C8H9NO3 (P-1): calculated and measured properties

Volume. Calculations give 8.54 Å³/atom with r²SCAN+rVV10. Measurements give 9.13 Å³/atom (150 K, diffraction).